Computed values

## Ga3NP2 (I-4m2)
DFT (PBEsol) results
volume: 16.8 Å³/atom

## Sr2SnO2SeS (Cm), -0.5% biaxial strain in the (100) plane
DFT (PBEsol) results
volume: 20.2 Å³/atom

## SrAg2PbS4 (I-42m), [100] axis strained uniaxially by -0.75%
hybrid DFT (HSE06) results
remark: doubtful: the cells may differ in a second way, such as a distortion that only some of them made, so their differences needn't come from the stated change
volume: 23.7 Å³/atom

## InGa3AlN5 (R3m)
DFT (PBEsol) results
volume: 12.0 Å³/atom

## Au2Ag2SnSb (R3m)
rev-vdW-DF2 results
volume: 22.8 Å³/atom

## KVF2Cl2 (P4/mmm)
HSE03 results
volume: 20.6 Å³/atom

## Cu2ZnGeS2Te2 (Fmm2), at a pressure of 4 GPa
AM05 results
volume: 21.1 Å³/atom

## KSeO2F (P21/m)
MACE-MPA-0 (machine-learned potential) results
volume: 20.7 Å³/atom

## TaP (I41md), -1.6% uniaxial strain along [110]
PET-MAD-S 1.6+D3(BJ) (machine-learned potential) results
volume: 15.3 Å³/atom

## CuAl2-type In2Cu
HISS results
volume: 19.7 Å³/atom

## Hf4Nb3 (I4/mmm)
PET-OMat-S (machine-learned potential) results
volume: 20.5 Å³/atom

## Bi2S3 (R-3c)
SCAN+rVV10 results
volume: 27.4 Å³/atom
experiment: Bi2S3 (Pnma): volume 25.11 Å³/atom (diffraction)